| Formula | Symmetry | System | Method | Remark | Result | lab value |
|---|---|---|---|---|---|---|
| KSr2Nb3Os8Sn5 | P4/mmm, no. 123 | - | r2SCAN | - | incompressibility 51 GPa | - |
| In4B9N13 | P-6m2, no. 187 | - | r2SCAN | - | volumetric mass density 4.04 g cm⁻³; E_compound − E_competing phases 78 meV/atom; cohesive energy Ec 5.81 eV atom⁻¹ | - |
| Mg2SnSiP4 | I-4, no. 82 | (110) slab | r2SCAN | - | surface formation energy 0.85 J/m² | - |
| PtReN2 | P6_3/mmc, no. 194 | (21-30) slab | PBEsol | - | surface formation energy 2.79 J/m² | - |
| MoSeS | P-3m1 | - | DD-RSH-CAM with spin-orbit coupling | - | calculated bandgap 1.27 eV | MoSeS (P3m1): optical gap 1.78 eV (film, 1 layer, 0 K, photoluminescence of the neutral exciton) |
| Mg3BeAl4Si4C9 | Cmcm, no. 63 | - | LDA | - | incompressibility 172 GPa | - |
| Li2(NH3)Te | P2_1/c, no. 14 | - | G0W0@r2SCAN (with r2SCAN's spin-orbit coupling added) | - | calculated Eg^dir (G0W0+SOC) 4.31 eV; calculated offset of the smallest direct gap above the band gap in G0W0 with SOC 0.00 eV | - |
| Ti2ReNi2Ga | Cmcm | - | r2SCAN | the magnetic order is undecided | largest atomic magnetic moment 0.35 μ_B; magnetic polarization J 0.00 T; magnitude of the spin polarisation of the Fermi-level density of states 0.00 %; min(E_non-FM) − EFM -1 meV per magnetic atom | - |
| Ru3Nb5O16 | P1, no. 1 | - | r2SCAN | - | magnetization M 0.04 μB per atom | - |
| C3H6B5P5O20 | P2_1, no. 4 | - | HSEsol | - | magnetization M 0.00 μB per atom | - |
| Mg6ZrO8 | Fm-3m, no. 225 | - | r2SCAN | - | volumetric mass density 3.84 g cm⁻³; E_compound − E_competing phases 139 meV/atom; cohesive energy Ec 5.57 eV atom⁻¹ | - |
| GeSeS | Pc, no. 7 | - | r2SCAN+D4 | - | volumetric mass density 3.84 g cm⁻³; E_compound − E_competing phases 15 meV/atom | GeSeS (β): density 3.6 g/cm³ (after shock compression) |
| RaLa9Ge2S8 | P4/nmm, no. 129 | - | r2SCAN | - | incompressibility 66 GPa | - |
| Ca2Sb2O7 | Fd-3m | ion: Cu, by: interstitial, charge: 2, directions: 1 | a search for hops corrected in HSE06 (with a learned potential, which alone relaxed some or all structures) | - | migration barrier for interstitial Cu²⁺ along the easiest path, by HSE06 2.17 eV | - |
| BaPdCl4 | Cmc21 | - | HSE06 | - | V/N 29.3 Å³ per atom | BaPdCl4 (Pbcn): volume 27.02 Å³/atom (diffraction) |
| BeZnGeSiAs4 | I-4, no. 82 | (110) slab, slab: large | the study of adsorption in HSE06 (starting from r2SCAN's structures) | - | CO adsorption energy (HSE06) -0.61 eV | - |